Simulation summary

monoclinic LaAuN₂ (C2/m, monoclinic), nonmagnetic calculation; DFT (r2SCAN); E_form -0.55 eV per atom
spinel CdAl₂O₄; r2SCAN+rVV10; E_form -2.75 eV per atom; vs measured: formation enthalpy = -1917 kJ/mol (298 K, Kubaschewski's thermochemical tables)